{"formula": "In₅NAs₃Sb", "sg": "R3m", "xc": "PET-OMat-S (machine-learned potential)", "elastic Debye temperature [K]": 203.5}
{"formula": "C₁₄H₁₀In₂Cl₄O₄", "sg": "P-1", "xc": "rVV10", "remark": "doubtful: it relaxed to a cell whose proportions differ from the given one's by over 8%", "bulk modulus [GPa]": 14}
{"formula": "C₄H₅N₃Te", "sg": "P-1", "xc": "HSE03+SOC", "computed band gap [eV]": 3.35}
{"formula": "NbSnPtSe₆", "sg": "R3", "xc": "HSE06", "computed band gap [eV]": 0.00}
{"formula": "ThCr2Si2-type NpFe₂Ge₂", "xc": "LDA", "density of states within about 0.2 eV of the Fermi level [states/eV per atom]": 2.462, "spin polarisation near the Fermi level [%]": 74.27, "largest spin moment on one atom [μB]": 3.236}
{"formula": "C₂H₁₂F₆N₆Ti", "sg": "C2/m", "case": "under biaxial strain of -1.2% in the (001) plane", "xc": "HSE06+D3", "lattice constant a [Å]": 12.68, "lattice constant b [Å]": 7.250, "lattice constant c [Å]": 6.127, "density [g/cm³]": 1.823, "mean distance to the nearest neighbour [Å]": 1.246, "shortest distance from Ti to its first shell of neighbours [Å]": 1.867}
{"formula": "Co₂Ag₃Al₃", "sg": "P4/mmm", "case": "P = 2.5 GPa", "xc": "SCAN+rVV10", "magnetic moment [μB per atom]": 0.27}
{"formula": "RhCuAl₄", "sg": "C2/m", "xc": "PET-OMat-S (machine-learned potential)", "bulk modulus [GPa]": 125}
{"formula": "BaYb₂NiO₅", "sg": "Immm", "case": "-0.75% [001] uniaxial strain", "xc": "PBEsol", "remark": "4f moments left out", "density of states within about 0.2 eV of the Fermi level [states/eV per atom]": 0.288, "spin polarisation near the Fermi level [%]": -65.79, "largest spin moment on one atom [μB]": 0.885}
{"formula": "CsTmO₂", "sg": "R-3m", "case": "at the lattice parameters of RbTmO₂", "xc": "HSEsol", "computed band gap [eV]": 0.00}
{"formula": "neptunium diantimonide", "sg": "Cmce", "xc": "PBEsol+SOC", "density of states within about 0.4 eV of the Fermi level [states/eV per atom]": 1.883, "largest spin moment on one atom [μB]": 3.223, "largest orbital moment on one atom, in size [μB]": 3.291, "lab value": "ordered moment 1.9 μB (LaSb2 type, for Np)"}
{"formula": "C₂I₄O₂Pt₂", "sg": "C2/c", "case": "P = 6 GPa", "xc": "rVV10", "electron effective mass [electron masses]": 0.72}
{"formula": "SnPb₂STe₂", "sg": "C2/m", "case": "Immm ordered phase", "xc": "HSE06", "computed band gap [eV]": 0.67}
{"formula": "C₁₈H₁₂Br₄", "sg": "P-1", "case": "under biaxial strain of -1.2% in the (001) plane", "xc": "vdW-DF3-opt2", "computed band gap [eV]": 1.47}
{"formula": "K2PdHg2Cl8", "sg": "C2/m", "xc": "rVV10", "lowest optical phonon at the zone centre (negative if imaginary) [cm⁻¹]": 25.41}
{"formula": "Ru6PtNi2", "sg": "P-3m1", "case": "on the lattice of Fe6PtNi2", "xc": "AM05", "density of states within about 0.2 eV of the Fermi level [states/eV per atom]": 1.124}
{"formula": "Ti3CoBi", "sg": "P21/m", "xc": "PET-OMat-S (machine-learned potential)", "remark": "without LO-TO splitting", "highest zone-center phonon [cm⁻¹]": 291}
{"formula": "USiS", "sg": "P4/nmm", "xc": "HSEsol", "volume [Å³ per atom]": 19.4, "lab value": "volume 19.59 Å³/atom (diffraction)"}
{"formula": "CsEuTe₂", "sg": "P6₃/mmc", "case": "-2.4% [0001] uniaxial strain", "xc": "PBEsol+SOC", "density of states within about 0.2 eV of the Fermi level [states/eV per atom]": 1.367, "largest spin moment on one atom [μB]": 6.318, "largest orbital moment on one atom, in size [μB]": 0.616}
{"formula": "CrCo3S4", "sg": "P-43m", "case": "+2% biaxial strain in the (001) plane", "xc": "PBEsol", "volume [Å³ per atom]": 16.5}
{"formula": "V₄Nb₃", "sg": "R-3m", "xc": "MACE-MPA-0 (machine-learned potential)", "remark": "doubtful: it relaxed to a cell whose proportions differ from the given one's by over 8%", "shear modulus (Hill average) [GPa]": 32.56, "Young's modulus (Hill average) [GPa]": 91.47, "elastic constant C11 [GPa]": 201.0, "elastic constant C12 [GPa]": 121.3, "elastic constant C13 [GPa]": 143.3, "elastic constant C33 [GPa]": 236.5}
{"formula": "In₄GaSb₅", "sg": "I-4", "xc": "SevenNet-l3i5+D3(BJ) (machine-learned potential)", "bulk modulus [GPa]": 42}
{"formula": "Ir₄Pd₅", "sg": "I4/mmm", "xc": "MGGAC", "density of states within about 0.2 eV of the Fermi level [states/eV per atom]": 1.054}
{"formula": "In2AlP3", "sg": "C2/m", "xc": "v2-sregTM", "computed band gap [eV]": 0.00}
{"formula": "Rb2LaLuTe4", "sg": "P2/m", "xc": "MS1", "computed band gap [eV]": 1.79}
{"formula": "neodymium disulfide", "sg": "P2₁/c", "xc": "HSE06", "computed band gap [eV]": 0.69}
{"formula": "SnSSe", "sg": "Pccm", "xc": "PET-OMat-S+D3(BJ) (machine-learned potential)", "formation energy [eV per atom]": -0.31}
{"formula": "carbon", "sg": "C2/m", "case": "+0.5% [100] uniaxial strain", "xc": "HSE06+BSE", "binding energy of the lowest direct exciton [eV]": 0.352, "refractive index at 589 nm with excitons": 2.458, "lab value": "unstrained C (Fd-3m): exciton binding 0.08 eV; unstrained C (diamond, Fd-3m): refractive index 2.417 (visible light)"}
{"formula": "MnPt₂Co₃", "sg": "C2/m", "xc": "PBEsol", "volume [Å³ per atom]": 12.4}
{"formula": "CrPt6Pb", "sg": "P4/mmm", "xc": "WC", "magnetic moment [μB per atom]": 0.35}
{"formula": "BaAu₂SiS₃Se", "sg": "P1", "case": "at the lattice parameters of BaAg₂SiS₃Se", "xc": "HSE06", "computed smallest direct gap [eV]": 1.387, "median energy of the optical transitions [eV]": 5.895}
{"formula": "stannite Ag₂ZnSiSe₄", "xc": "SevenNet-0 (machine-learned potential)", "volume [Å³ per atom]": 25.1}